Simulation summary

VSnSe2S2 [P3m1] (-4.5% uniaxial strain along [1-100], other dimensions held) was studied in PBE+D3(BJ), where its magnetic moment equals 0.18 μB per atom.

Within PBE, LaFe2As2 [P3221] is found to have a magnetic moment of 0.20 μB per atom.

Within r2SCAN, Cs2FeCoF6 [P-3m1] is found to have a magnetic moment of 0.70 μB per atom.

Within PBE, wolframite-type FeWO4 (spins ferromagnetic) is found to have a magnetic moment of 0.67 μB per atom.

Within PBE+U, Ag2MnSe2O8 [C2/c] is found to have a magnetic moment of 0.00 μB per atom.

VFeP2S6 [C2] was studied in r2SCAN, where its magnetic moment equals 0.10 μB per atom.

GdRu2Ge2 [I4/mmm] (on the lattice of GdRu2Si2) was studied in r2SCAN, where its magnetic moment equals 1.44 μB per atom. Measurements on unstrained GdRu2Ge2 (I4/mmm) find a saturation moment per atom of 1.4 μB (in a saturating field, 2 K, vibrating-sample magnetometry).

FeCoNiPt [P4/mmm] (on the lattice of FePdNiPt) was studied in PBEsol, where its magnetic moment equals 1.42 μB per atom. In the lab, unstrained Fe0.25Co0.25Ni0.25Pt0.25 (alloy, Fm-3m) shows a saturation moment per atom of 1.464 μB (magnetization isotherm at 50 K).

Within LDA, Cu2CoSnSe4 [C2] is found to have a magnetic moment of 0.00 μB per atom.

Within PBEsol, LuVO3 [Pm-3m] (remark: doubtful) is found to have a magnetic moment of 0.10 μB per atom.

Within LDA, TaVTe8 [P422] (+3.6% biaxial strain in the (110) plane) is found to have a magnetic moment of 0.03 μB per atom.

Within LAK, BaCaFeNbO6 [F-43m] (remark: not the ground state) is found to have a magnetic moment of 0.50 μB per atom.

TiCo2 [P63/mmc] was studied in PBE, where its magnetic moment equals 0.31 μB per atom.

Within r2SCAN+rVV10, L11 NiCu (remark: doubtful) is found to have a magnetic moment of 0.12 μB per atom.

Within PBEsol, TaAgCo2 [P4/mmm] (on the lattice of TaRuCo2) is found to have a magnetic moment of 0.00 μB per atom.

TiCoPt2Al2 [Amm2] was studied in PBEsol, where its magnetic moment equals 0.00 μB per atom.

AgCrS2 [C2/m] was studied in AM05, where its magnetic moment equals 0.00 μB per atom.

Within r2SCAN, Ba3Ru2SnO9 [Cmmm] is found to have a magnetic moment of 0.29 μB per atom.

Within WC, KRb3Ni2O4 [Amm2] (-1.2% biaxial strain in the (001) plane) is found to have a magnetic moment of 0.40 μB per atom.

B2 MnNi was studied in LDA, where its magnetic moment equals 2.11 μB per atom.

Within r2SCAN, HfZrCrN3 [P3m1] (+1.5% uniaxial strain along [1-100]) is found to have a magnetic moment of 0.00 μB per atom.

EuMnO2 [R-3m] (+2% biaxial strain in the (0001) plane, other dimensions held) was studied in PBE (remark: not the ground state), where its magnetic moment equals 2.88 μB per atom.

Within WC, a two-dimensional crystal of Mn4Se3Te is found to have a magnetic moment of 0.69 μB per atom.

Within r2SCAN, Ba2CaMn3O9 [Cmm2] is found to have a magnetic moment of 0.60 μB per atom.

B2 TiAu [Pm-3m] was studied in PBE (remark: doubtful), where its magnetic moment equals 0.49 μB per atom.

V3Mn3Tl4O12 [F222] was studied in r2SCAN, where its magnetic moment equals 0.29 μB per atom.

Within LAK, MnS2 [Pnma] is found to have a magnetic moment of 0.00 μB per atom.

Within PBE+D3(BJ), 1T-VS2 (on the lattice of TaS2) is found to have a magnetic moment of 0.30 μB per atom.

Ni3Al2TiO8 [Pmc21] was studied in PBE+U, where its magnetic moment equals 0.43 μB per atom.

Within r2SCAN, L12 Pd3Fe [Pm-3m] (remark: doubtful) is found to have a magnetic moment of 1.11 μB per atom. Measurements on it find a saturation moment per atom of 1 μB (Cu3Au type, approximate value).

Ba2ZrRuO6 [P4/mmm] was studied in r2SCAN, where its magnetic moment equals 0.22 μB per atom.

OsFe2Pt [P4/mmm] was studied in PBEsol, where its magnetic moment equals 0.00 μB per atom.